Computed values

Compound, Space group, Case, Theory, Average volume per atom [Å3/atom], expt.
TaMo5Pt2, P-4m2, -, DFT-PBEsol, 15.5, -
half-Heusler HfNiSi, -, at 8 GPa, PET-OMat-S (machine-learned potential), 15.3, -
antifluorite Li2S, Fm-3m, -, DFT-r2SCAN, 15.3, volume = 15.62 Å³/atom (diffraction)
rock-salt MgS, Fm-3m, +1% [001] uniaxial strain, DFT-PBEsol, 17.5, unstrained MgS (Fm-3m): volume = 17.61 Å³/atom (diffraction)
K2Te, Fm-3m, +2% [001] uniaxial strain, WC, 45.0, unstrained K2Te (Fm-3m): volume = 45.15 Å³/atom (diffraction)
TiTaNbAl5, P4/mmm, -, PET-OMAD-S (machine-learned potential), 16.0, -
zircon-type ScAsO4, I41/amd, -, PET-OMAD-S (machine-learned potential), 11.7, -
cubic perovskite KMgH3, -, -, PET-OMAD-S (machine-learned potential), 12.6, volume = 13.04 Å³/atom (diffraction)
rock-salt ZnO, -, -, DFT (LDA), 9.3, ZnO (P63mc): volume = 11.80 Å³/atom (diffraction)
NaCl-type HfC, -, -, DFT-PBE, 12.5, -
CaZnC2O6, R-3, -, PET-OMAD-S (machine-learned potential), 10.7, -
Mg2SiO4, Fd-3m, -, PET-MAD-S 1.6 (machine-learned potential), 9.4, volume = 9.36 Å³/atom (diffraction)